Computed values

Task: estimate the HSE06 hybrid DFT result for Al2Cu2S2TeSe in Cm.
Answer: mean atomic volume 19.7 Å3/atom

Q: What does rSCAN give for HgPb<sub>3</sub>S<sub>3</sub>Te in Pmm2?
A: The mean atomic volume is 28.5 Å3/atom.

Q: What does GGA-PBEsol give for In2Al3Sb5 in I-4m2 (at 1 GPa)?
A: The mean atomic volume is 30.6 Å3/atom.

Q: What does MACE-MPA-0 (machine-learned potential) give for TiScP<sub>2</sub> in R-3m?
A: The mean atomic volume is 16.7 Å3/atom.

Q: What does GGA-PBEsol give for yttrium oxyorthogermanate in Cmc2<sub>1</sub> (under biaxial strain of +1% in the (001) plane)?
A: The mean atomic volume is 13.4 Å3/atom.
When unstrained Y2GeO5 (C2/c) is measured, the volume is 14.09 Å³/atom (300 K, diffraction).

Q: What does PET-MAD-S 1.6 (machine-learned potential) give for PtNiNb in C2/c (under biaxial strain of +4.5% in the (001) plane)?
A: The mean atomic volume is 15.2 Å3/atom.

Q: What does r²SCAN+D3(BJ) give for YBO<sub>2</sub>Se in Cmc2<sub>1</sub>?
A: The mean atomic volume is 19.2 Å3/atom.

Task: estimate the r2SCAN meta-GGA result for NbVC<sub>2</sub> in R-3m.
Answer: mean atomic volume 10.1 Å3/atom

Task: estimate the r2SCAN meta-GGA result for ZrLaPO<sub>6</sub> in P312.
Answer: mean atomic volume 12.8 Å3/atom

Q: What does vdW-DF-cx give for Mg<sub>3</sub>BeS<sub>2</sub>Se<sub>2</sub> in R3m?
A: The mean atomic volume is 22.2 Å3/atom.

Task: estimate the SevenNet-0 (machine-learned potential) result for BaMnP in P4/nmm.
Answer: mean atomic volume 24.6 Å3/atom

Task: estimate the HSE06 hybrid DFT result for full-Heusler AlCo<sub>2</sub>Mn (remark: doubtful).
Answer: mean atomic volume 13.4 Å3/atom

Q: What does DFT-LDA give for vanadium disulfide in P6<sub>3</sub>mc (remark: doubtful)?
A: The mean atomic volume is 15.7 Å3/atom.

Task: estimate the GGA-PBEsol result for Sr3In2As4 in C2/m.
Answer: mean atomic volume 29.4 Å3/atom

Q: What does r²SCAN+D3(BJ)-ATM+SOC give for TiWSi<sub>2</sub> in Imm2?
A: The mean atomic volume is 14.5 Å3/atom.

Task: estimate the HSE06 hybrid DFT result for Ga<sub>3</sub>AlPAsSb<sub>2</sub> in Pm.
Answer: mean atomic volume 25.1 Å3/atom

Q: What does r2SCAN meta-GGA give for Pb<sub>2</sub>BeMgAs<sub>4</sub> in I-4?
A: The mean atomic volume is 26.1 Å3/atom.

Task: estimate the HSE06 hybrid DFT result for Sn<sub>2</sub>LaKO<sub>6</sub> in Imm2.
Answer: mean atomic volume 13.2 Å3/atom

Q: What does r²SCAN+SOC give for Nb2Pd in C2/m?
A: The mean atomic volume is 16.8 Å3/atom.

Task: estimate the PET-MAD-S 1.6 (machine-learned potential) result for B<sub>3</sub>N<sub>2</sub>P in C222 (at a pressure of 1.5 GPa).
Answer: mean atomic volume 7.8 Å3/atom

Q: What does r²SCAN+SOC give for Pd<sub>2</sub>Ta<sub>3</sub> in I4/mmm (under biaxial strain of -1% in the (001) plane)?
A: The mean atomic volume is 16.6 Å3/atom.

Task: estimate the BEEF-vdW result for AlGaIr<sub>2</sub> in P4/mmm.
Answer: mean atomic volume 14.1 Å3/atom

Q: What does PET-OMat-S (machine-learned potential) give for Al<sub>4</sub>ZnAs<sub>4</sub>Se in R3m?
A: The mean atomic volume is 23.6 Å3/atom.

Task: estimate the AM05 result for ZrSi<sub>5</sub>N<sub>8</sub> in R-3m.
Answer: mean atomic volume 9.2 Å3/atom

Task: estimate the GGA-PBEsol result for Sc<sub>2</sub>Hg<sub>2</sub>Cu<sub>2</sub>TeS<sub>5</sub> in P1.
Answer: mean atomic volume 23.1 Å3/atom

Task: estimate the PBEsol+D3(BJ) result for orthorhombic cadmium diphosphide.
Answer: mean atomic volume 22.1 Å3/atom
As measured, it has a volume of 23.07 Å³/atom (diffraction).

Q: What does DFT-LDA give for Al<sub>3</sub>InSe<sub>4</sub> in P6<sub>3</sub>mc (at a pressure of 3 GPa)?
A: The mean atomic volume is 23.1 Å3/atom.

Task: estimate the SevenNet-l3i5 (machine-learned potential) result for Al4NAs3 in Amm2 (+1.5% biaxial strain in the (001) plane).
Answer: mean atomic volume 19.7 Å3/atom

Q: What does GGA-PBEsol give for Al<sub>3</sub>As<sub>2</sub>Sb in P3m1?
A: The mean atomic volume is 25.0 Å3/atom.

Task: estimate the revTPSS result for MoTi<sub>2</sub>HfN<sub>4</sub> in P3m1.
Answer: mean atomic volume 10.1 Å3/atom

Task: estimate the GGA-PBEsol result for K<sub>4</sub>SiGeP<sub>4</sub> in I222.
Answer: mean atomic volume 27.2 Å3/atom

Q: What does r2SCAN meta-GGA give for Ca<sub>2</sub>Si<sub>3</sub>GeO<sub>10</sub> in P-1?
A: The mean atomic volume is 10.4 Å3/atom.